{"compound": "L21 TaCo₂Al", "system": "(001) biaxial strain, ε∥ = +1%, ε⊥ = 0", "method": "BLYP", "average DOS within approximately ±0.2 eV of the Fermi level [states/eV per atom]": 0.357, "mean Fermi speed [10⁵ m/s]": 3.172, "spin polarisation in the vicinity of the Fermi level [%]": 37.47, "maximum site-projected spin moment [Bohr magnetons]": 1.004, "experimental value": "unstrained TaCo2Al (Fm-3m): ordered moment = 0.75 μB (for Co)"}